Simulation summary

| Formula | Space group | System | Functional | Remark | Result | lab value |
|---|---|---|---|---|---|---|
| monoclinic ZnSiO3 | C2/m | under uniaxial strain of -2.25% in the [010] direction | PBEsol | - | energy relative to the unstrained cell 5.066 meV/atom; uniaxial stress, positive in tension -7.344 GPa | - |
| rhombohedral Zr4TiN5 | R-3m | - | PBEsol | - | lattice constant a 3.177 Å; lattice constant c 38.78 Å; density 7.098 g/cm³; mean distance to the nearest neighbour 2.234 Å | - |
| Re2STe3 | P-3m1 | - | LDA | - | volume 21.1 Å³/atom | - |
| trigonal Hg2Sb2Te5 | P3m1 | P3m1 ordering, 43% unlike pairs | PET-MAD-S 1.6 (machine-learned potential) | - | volume 31.9 Å³/atom | - |
| TlSe-type InGaSe2 | I4/mcm | - | r2SCAN+rVV10 | doubtful: it includes the strain energy of another functional's geometry | energy relative to the Cm structure 61.61 meV/atom | - |
| rhombohedral Ag3AsS3 | R3c | under uniaxial strain of +1.5% in the [0001] direction | HSE06@PBE | - | computed band gap 1.65 eV | unstrained Ag3AsS3 (proustite, R3c): band gap 1.85 eV (powder, diffuse reflectance spectroscopy) |
| monoclinic Ge2SeTe | Cm | [100], [010] shear strain component = +2.4% | PBEsol | doubtful: a label or description may not fit the structure that was computed | energy relative to the unstrained cell 1.038 meV/atom; shear stress 0.595 GPa | - |
| LuCu6Al6 | Immm | +0.8% biaxial strain in the (001) plane | PBE | - | volume 14.8 Å³/atom | - |